Computed values

At the GGA-PBEsol level, Nb4Ga3 (space group P6/mmm, No. 191) (uniaxially strained by +1% along [1-100]) shows a volume of 16.1 Å3/atom.
According to GGA-PBEsol, Mg2CdHgTe4 (space group I-4) (+3% biaxial strain in the (001) plane) has a volume of 34.4 Å3/atom.
According to r2SCAN+D3(BJ), Al6Te2Se3S (space group P3m1) has a volume of 26.3 Å3/atom.
According to r²SCAN, β-Ta2N (biaxial ε∥ = +1.5%, (0001) plane) has a volume of 13.5 Å3/atom.
At the r2SCAN-L level, ordered Mg0.5Cd0.5Te (space group Amm2, No. 38) shows a volume of 34.8 Å3/atom.
At the GGA-PBEsol level, LaPtCuIn2 (space group P4/nmm, No. 129) shows a volume of 21.7 Å3/atom.
At the rev-vdW-DF2 level, In4Ga2Se5S (space group P3m1, No. 156) (uniaxially strained by -2.4% along [1-100]) shows a volume of 27.3 Å3/atom.
At the GGA-PBEsol level, YZr2Ge4 (space group Immm, No. 71) shows a volume of 19.6 Å3/atom.
At the GGA-PBEsol level, MnRu3 (space group Pmmn) shows a volume of 12.6 Å3/atom.
At the GGA-PBEsol level, Ti8GaC4 (space group I4/m, No. 87) shows a volume of 13.0 Å3/atom.
At the r2SCAN+rVV10 level, W2Ru5Co (space group Amm2, No. 38) shows a volume of 13.5 Å3/atom.
According to DFT-LDA, ZrB (space group Pnma, No. 62) has a volume of 12.9 Å3/atom.
At the r2SCAN+D3(BJ) level, β-As2Te3 (space group R-3m) shows a volume of 28.0 Å3/atom. In experiments on As2Te3 (C2/m), the volume is 28.35 Å³/atom (300 K, diffraction).
At the PET-OMAD-S (machine-learned potential) level, 10H-ZnS (space group P63mc, No. 186) shows a volume of 19.2 Å3/atom. Measurements on ZnS (P63mc) find a volume of 19.76 Å³/atom (10-layer polytype, diffraction).
At the r²SCAN level, Ca3NiMnO6 (space group R-3c) (remark: not the ground state) shows a volume of 11.5 Å3/atom.
At the r²SCAN level, AuCu3 (space group I4/mmm, No. 139) shows a volume of 13.1 Å3/atom. Measurements on AuCu3 (Pm-3m) find a volume of 13.08 Å³/atom (diffraction).
According to GGA-PBEsol, Re4Fe2PtNi3 (space group P4mm, No. 99) has a volume of 12.6 Å3/atom.
According to GGA-PBEsol, RuInO4 (space group P21/c, No. 14) (biaxial ε∥ = -1.5%, (001) plane) (remark: doubtful) has a volume of 11.4 Å3/atom.
According to GAM, Co9ZnGa2 (space group P4/mmm, No. 123) has a volume of 11.8 Å3/atom.
At the PET-OMat-S (machine-learned potential) level, NaSbTe2 (space group C2/c, No. 15) shows a volume of 34.5 Å3/atom.
According to GGA-PBEsol, MgRh2CoC (space group P4/mmm, No. 123) has a volume of 12.1 Å3/atom.
According to PET-OMAD-S (machine-learned potential), MoAl5 (space group P321) has a volume of 15.2 Å3/atom. In experiments on it, the volume is 15.45 Å³/atom (diffraction).
At the MACE-MPA-0 (machine-learned potential) level, HfMnAg (space group I4mm) (remark: doubtful: it relaxed to a cell whose proportions differ from the given one's by over 8%) shows a volume of 17.7 Å3/atom.
At the r²SCAN level, Tl2PdF3Br (space group Amm2, No. 38) shows a volume of 21.9 Å3/atom.
At the EAM (force field) level, Co2Ag3Ni3 (space group Amm2, No. 38) shows a volume of 13.6 Å3/atom.
According to GGA-PBEsol, PtNi2Cd4 (space group R-3m, No. 166) has a volume of 18.5 Å3/atom.
At the r²SCAN level, Cu2HgSnS4 (space group Aem2) shows a volume of 21.6 Å3/atom.
According to SevenNet-0 (machine-learned potential), TiRh4ZnCdAl (space group P4mm, No. 99) has a volume of 14.8 Å3/atom.
According to GGA-PBEsol, Cs2LiNF6 (space group Fm-3m, No. 225) (P = 9 GPa) has a volume of 12.8 Å3/atom.
At the GGA-PBEsol level, Ni2AuIn (space group P4/mmm, No. 123) (biaxial ε∥ = -0.75%, (100) plane) shows a volume of 14.0 Å3/atom.
At the rev-vdW-DF2 level, Nb2CSe2 (space group R-3m, No. 166) shows a volume of 17.4 Å3/atom.
At the r²SCAN level, CsGaBr6 (space group P1, No. 1) shows a volume of 40.1 Å3/atom.